crystal, space group, system, theory, remark, result, observed
CdZn3S2Te2, R3m, -, optB86b-vdW, doubtful: it includes the strain energy of another functional's geometry, E_f -0.54 eV atom⁻¹, -
LaBiO2Se, No. 11, "ε_[001] = +3%, uniaxial", r²SCAN, -, static ε_r 32.9, -
HfTa3Nb2C3, P3m1, -, PET-OMat-S (machine-learned potential), -, elastic constant C44 68.32 GPa; isotropic Poisson ratio (VRH) 0.307; longitudinal sound velocity v_l (polycrystalline) 5.254 km/s; polycrystalline transverse sound velocity 2.775 km/s; elastic-constant Debye temperature T_D 379.3 K, -
BiSAt, No. 11, "ε_[100] = +1.5%, uniaxial", PET-MAD-S 1.6+D3(BJ) (machine-learned potential), -, strain energy per atom 0.260 meV atom⁻¹; uniaxial stress (tension positive) 0.150 GPa, -
La2Ag2O5 (lanthanum silver oxide), No. 12, -, HSE12s, -, mean density of states in a window of roughly ±0.2 eV centred on E_F 0.192 states/eV per atom, -
Cu-Al compound CuAl3, No. 15, -, r²SCAN, -, mean density of states in a window of roughly ±0.2 eV centred on E_F 0.332 states/eV per atom, -
Hf4SiC2As, P-6m2, -, GGA-PBEsol, -, E_f -0.94 eV atom⁻¹, -
Cd3HgSe2Te2, P3m1, -, PET-OMat-S (machine-learned potential), -, bulk modulus B 38 GPa, -
CaMg5As4 (calcium magnesium arsenide), No. 164, -, GGA-PBEsol, doubtful, static ε_r 19.3, -
ordered Mg0.5Zn0.5S0.5Se0.5, No. 160, biaxially strained by -2.4% in the (10-10) plane, HSE06, -, theoretical min. direct gap 3.042 eV, -
ordered Ga0.8Al0.2P, No. 82, -, M06-2X, -, theoretical min. direct gap 4.965 eV, -
Cs2AuBr (cesium gold bromide), No. 160, -, PET-MAD-S 1.6 (machine-learned potential), without LO-TO splitting, highest-frequency Γ mode without LO–TO splitting 78 1/cm, -
Ge5C3, No. 8, -, optB88-vdW, doubtful: it includes the strain energy of another functional's geometry, E_f 0.64 eV atom⁻¹, -
Ta-Rh-Zn compound TaRh2Zn, No. 123, -, optB86b-vdW, -, mean atomic volume 14.7 Å^3/atom, -
tungsten triselenide, No. 221, biaxially strained by +1.6% in the (001) plane, GGA-PBEsol, doubtful, minimum optical phonon frequency ω_min at the Γ point (imaginary modes negative) -70.73 1/cm, -
ordered LiMg0.5Zn0.5Bi, No. 115, -, r²SCAN, -, mean atomic volume 24.6 Å^3/atom, -
Rb3ClI2, No. 164, -, r²SCAN, -, theoretical min. direct gap 4.378 eV, -
platinum, No. 225, biaxially strained by +1.5% in the (111) plane, optB86b-vdW, -, theoretical bandgap energy 0.00 eV, "unstrained Pt (Fm-3m): band gap = 0 eV (a metal, no gap)"
B4PAsSb2, Pmm2, -, PET-OMat-S (machine-learned potential), -, G_VRH 95.69 GPa; VRH-averaged elastic modulus E 225.1 GPa; isotropic Poisson ratio (VRH) 0.176; empirically estimated Vickers hardness 14.45 GPa; longitudinal sound velocity v_l (polycrystalline) 6.801 km/s; polycrystalline transverse sound velocity 4.264 km/s, -
Mo2ZrCN2, P3m1, -, OFR2, -, mean atomic volume 10.8 Å^3/atom, -
Y2IrGa3, Cm, -, GGA-PBEsol, -, D_calc 8.348 g/cm³; mean NN distance 2.679 Å; a 10.28 Å; b-axis length 4.265 Å; c lattice constant 6.997 Å; conventional unit cell angle β 131.3 deg, -
W-Mn-Mo-Al compound WMnMoAl, No. 216, lattice fixed to that of WMnFeAl, AM05+SOC, -, magnetic moment per atom 0.00 μB/atom, -
TaNbSi2C4, P3m1, "-4.5% biaxial strain in the (10-10) plane, other dimensions held", TM, doubtful, mean density of states in a window of roughly ±0.2 eV centred on E_F 0.327 states/eV per atom, -
SbBr3, P-1, at 4 GPa, GW (G0W0@HSE06), -, theoretical bandgap energy 3.06 eV, -
Cd2Mg3ZnTe6 (cadmium magnesium zinc telluride), No. 1, -, r²SCAN, -, reciprocal of the direction-averaged inverse hole effective mass 0.340 m0; G_VRH 15.05 GPa; VRH-averaged elastic modulus E 40.13 GPa; largest normal-mode wavenumber at the simulation cell's Brillouin-zone center 261.8 1/cm; excess enthalpy over a mechanical mixture of Imm2 CdZn2Te3 and Imm2 CdMg2Te3 5.062 meV atom⁻¹; isotropic Poisson ratio (VRH) 0.333, -
ordered Mg0.2Cd0.2Zn0.6O, No. 44, -, HISS, -, average electron effective mass 0.32 m0, -
Ag2B2SeTe3, C2, +1.5% biaxial strain in the (001) plane, r²SCAN, -, mean atomic volume 23.2 Å^3/atom, -
ordered MgSiP0.5Sb1.5, No. 5, -, r2SCAN+D3(BJ), -, mean atomic volume 27.1 Å^3/atom, -
LaRhAs (lanthanum rhodium arsenide), No. 109, -, r²SCAN, without LO-TO splitting, highest-frequency Γ mode without LO–TO splitting 243 1/cm, -
FrMnBr2Cl, No. 63, -, vdW-DF-cx+U+SOC, not the ground state, magnetic moment per atom 1.00 μB/atom, -
MgNb2O6, Amm2, on the lattice of MgV2O6, HSE06, -, theoretical min. direct gap 4.964 eV, "unstrained MgNb2O6 (Pbcn): optical gap = 4.2 eV (single crystal, 15 K, optical absorption edge)"
LiLaSTe, No. 156, -, r²SCAN, -, minimum optical phonon frequency ω_min at the Γ point (imaginary modes negative) 85.58 1/cm, -